Simulation summary

hexagonal Sc$_2$Nb$_2$Al$_3$ (P6/mmm, #191); r2SCAN; V/N: 18.1 Å^3/atom
orthorhombic Si$_2$Se$_3$S (I2$_1$2$_1$2$_1$, #24); HSE06; theoretical direct gap E$_g$^dir: 2.82 eV
half-Heusler HfRhAs(100) surface (F$\bar{4}$3m, #216); r2SCAN; surface formation energy: 1.89 J m⁻²
CeCu3Al4O12 (Im-3); r2SCAN (remark: the magnetic order is undecided); maximum magnetic moment on an individual atom: 0.23 Bohr magnetons; magnetic polarization J: 0.06 T; unsigned degree of spin polarisation at E$_F$: 100 %; energy advantage of parallel spin alignment over the best alternative arrangement: 1 meV per magnetic atom
monoclinic MnAs$_2$O$_4$ (P2$_1$/c, #14); r2SCAN+U+rVV10; V/N: 15.0 Å^3/atom
cubic Na$_3$InTe$_2$ (Pn$\bar{3}$m, #224); r2SCAN+rVV10; theoretical density: 3.64 g cm⁻³; decomposition energy ΔE$_d$ (compound minus competing phases): 119 meV per atom; cohesive energy E$_c$: 2.63 eV/atom; N(E$_F$): 0.07 per eV per atom
orthorhombic Ba$_6$SrCuSn$_8$O$_{24}$ (Amm2, #38); PBEsol (remark: the magnetic order is undecided); maximum magnetic moment on an individual atom: 0.56 Bohr magnetons; magnetic polarization J: 0.02 T; energy advantage of parallel spin alignment over the best alternative arrangement: -1 meV per magnetic atom
hexagonal MgZrAs$_2$ (P6$_3$mc, #186); r2SCAN; magnetic moment per atom: 0.00 Bohr magnetons per atom
trigonal Mn$_2$Co$_3$As (P$\bar{3}$m1, #164), dilute Cu solute; r2SCAN; E$_{sol}$(Cu): 0.59 eV; enthalpy of dissolution per Cu atom at saturation: 0.59 eV; relaxation volume of the Cu solute: 6.7 Å³; ΔH$_{sol}$(saturation) − ΔH$_{sol}$(elemental reference): 0.00 eV
hexagonal Ta$_2$AlB$_6$ (P6/mmm, #191); r2SCAN; V/N: 8.9 Å^3/atom
orthorhombic YRhGe$_2$ (Cmcm, #63); r2SCAN; ΔH$_f$: -0.84 eV/atom
triclinic Cs$_2$K$_2$Ge$_3$Ta$_2$SiO$_{15}$ (P1, #1); r2SCAN; K$_0$: 50 GPa
monoclinic K$_2$Pb$_2$Te$_3$ (C2/c, #15); r2SCAN+rVV10; magnetic moment per atom: 0.00 Bohr magnetons per atom
monoclinic Tl$_{15}$Sr$_{16}$AuBr$_{32}$Cl$_{16}$ (Cm, #8); r2SCAN+rVV10; shear modulus μ: 9 GPa; Young's modulus: 24 GPa
hexagonal TiVMoN$_3$ (P$\bar{6}$, #174); r2SCAN; shear modulus μ: 178 GPa; Young's modulus: 442 GPa
monoclinic La$_2$Si$_2$O$_7$(10$\bar{1}$) surface (P2$_1$/c, #14), against: SiC; r2SCAN; depth of the valence band maximum below the vacuum level in semilocal DFT: 7.30 eV; electron affinity (semilocal DFT): 2.15 eV
tetragonal Pb$_3$O$_2$(OH)$_2$ (P$\bar{4}$2$_1$c, #114); r2SCAN, over all directions; CBM effective mass: 1.39 m_0
tetragonal Zn$_{13}$Ga$_2$O$_{16}$(110) surface (I4/mmm, #139); r2SCAN; surface formation energy: 1.41 J m⁻²
La2MgSiN4 (P21/m); r2SCAN+rVV10; shear modulus μ: 66 GPa; Young's modulus: 171 GPa
tetragonal Cu$_4$TiSe$_4$ (I$\bar{4}$2m, #121); HSE06; theoretical direct gap E$_g$^dir: 2.49 eV; theoretical density: 5.62 g cm⁻³; decomposition energy ΔE$_d$ (compound minus competing phases): -56 meV per atom [lab value: Cu4TiSe4 (cubic, sulvanite-related 2x2x2 superstructure, F-43c): smallest direct gap = 1.31 eV (powder, diffuse reflectance)]
Ti3N2 (Cmcm); r2SCAN; K$_0$: 229 GPa
RbIr4GaAl2Ge (I4mm); r2SCAN+rVV10; ΔH$_f$: -0.50 eV/atom
monoclinic HgSe$_3$ (C2, #5); r2SCAN+rVV10; K$_0$: 24 GPa
Na2Mo6Se3S3 (P-3); r2SCAN+rVV10, for its lowest face; E$_{surf}$: 0.29 J m⁻²; ionization potential of the surface: 3.91 eV